{"compound": "HfO2(001) [P42/nmc] on an In2Ge2O7(010) [C2/m] substrate", "method": "r2SCAN+rVV10 with HSE06 band edges", "valence-band offset (HfO2 minus In2Ge2O7) [eV]": -0.04, "conduction-band offset (HfO2 minus In2Ge2O7) [eV]": 2.39}
{"compound": "scandium dihydrogen phosphate", "space_group": "#161", "system": "electron transport", "method": "r2SCAN with spin–orbit coupling", "remark": "The electrons are so heavy that they may hop rather than move in bands, which the calculation assumes", "(S²σ/τ)_max at room temperature [×10¹⁰ W/(m K² s)]": 10, "(S²σ/τ)_max at T = 600 K [×10¹⁰ W/(m K² s)]": 8.9, "(S²σ/τ)_max at T = 900 K [×10¹⁰ W/(m K² s)]": 8.1}
{"compound": "poitevinite (CuSO4·H2O)", "system": "at 300 K", "method": "r2SCAN", "lattice thermal conductivity [W/m·K]": 2.7, "heat-capacity-weighted anharmonic linewidth-to-frequency ratio in percent": 3.1}
{"compound": "La2Ni3CuAs4", "space_group": "P-4m2", "method": "r2SCAN", "energy above the hull (EAH) [meV/atom]": 3}
{"compound": "AgBi2RhO6", "space_group": "R3", "method": "r2SCAN", "per-axis rms displacement of Ag atoms from equilibrium at 0 K [Å]": 0.048, "per-axis rms displacement of Bi atoms from equilibrium at 0 K [Å]": 0.031, "per-axis rms displacement of Rh atoms from equilibrium at 0 K [Å]": 0.032, "per-axis rms displacement of O atoms from equilibrium at 0 K [Å]": 0.061}
{"compound": "Ir1 Rh9 Zn2", "space_group": "#123", "system": "193Ir Mössbauer spectrum", "method": "r2SCAN", "Ir quadrupole splitting [mm/s]": -0.23, "Ir-site V_zz [×10²¹ V/m²]": -1.51, "asymmetry parameter of the electric field gradient at Ir": 0.00}
{"compound": "Cl5 K1 N1 O1 Os1", "space_group": "#11", "method": "r2SCAN+rVV10", "Os-site V_zz [×10²¹ V/m²]": -27.6, "asymmetry parameter of the electric field gradient at Os": 0.01}
{"compound": "α-Cu2P2O7", "space_group": "C2/c", "system": "at 300 K", "method": "r2SCAN", "median mean free path (MFP) of heat-conducting phonons [nm]": 9.9, "median lifetime of heat-carrying phonons [ps]": 3.7}
{"compound": "P-3m1 HfS2(0001) on F-43m CuCl(111)A", "method": "r2SCAN+rVV10", "separation work [J/m²]": 0.54, "interface dipole (ID) [eV]": 0.37}
{"compound": "Mo1 Se2 Te4 W2", "space_group": "#156", "system": "electron transport", "method": "r2SCAN with spin–orbit coupling", "remark": "The undoped crystal's own electrons and holes change the coefficient by 10 μV/K or more up to 10¹⁸ per cm³ at 300 K, up to 10¹⁹ at 600 K and up to 10²⁰ at 900 K, and the second set's often at heavier doping and lower temperature too. Those values hang on the gap, and on giving electrons and holes the same relaxation time. r2SCAN usually makes a gap too narrow. HSE06 gives these bands a gap of 0.38 eV", "(S²σ/τ)_max at room temperature [×10¹⁰ W/(m K² s)]": 5.0, "(S²σ/τ)_max at T = 600 K [×10¹⁰ W/(m K² s)]": 9.2, "(S²σ/τ)_max at T = 900 K [×10¹⁰ W/(m K² s)]": 14}
{"compound": "As1 Ba1 Bi1 Ca2", "space_group": "#99", "system": "electron transport", "method": "HSE06 with spin–orbit coupling", "S (600 K, doping 1e+18 cm⁻³) [uV/K]": -402, "S (600 K, doping 1e+19 cm⁻³) [uV/K]": -217, "S (600 K, doping 1e+20 cm⁻³) [uV/K]": -108}
{"compound": "stannite-type CZGSe", "system": "on the HSE06 structure", "lab value": "Cu2ZnGeSe4 (I-4): band gap 1.38 eV (powder, diffuse reflectance)", "method": "G0W0 from r2SCAN", "calculated direct gap E_g^dir [eV]": 0.69}
{"compound": "gold trifluoride", "space_group": "#178", "method": "r2SCAN+rVV10", "Au-site V_zz [×10²¹ V/m²]": -34.3, "asymmetry parameter of the electric field gradient at Au": 0.02, "magnitude of C_Q(Au) [MHz]": 453, "position of the highest-frequency peak in the gold NQR spectrum [MHz]": 227}
{"compound": "C1 Ni1 Pt1 Sc2", "space_group": "#123", "system": "neutral scandium vacancy, Sc-rich", "method": "r2SCAN", "remark": "ends as Pt on Sc's site beside a vacancy of Pt", "E_form [eV]": 3.34}
{"compound": "zirconium orthogermanate", "space_group": "#88", "system": "antimony replacing germanium", "method": "DD-RSH-CAM", "(1+/1-) CTL above the VBM [eV]": 5.01, "(1+/1-) CTL below the CBM [eV]": 1.96}
{"compound": "Ca5Sn2Bi", "space_group": "I4/mcm", "method": "r2SCAN", "energy above the hull (EAH) [meV/atom]": 0.0, "atomization energy per atom [eV atom⁻¹]": 3.26, "E_form (SOC) [eV atom⁻¹]": -0.849}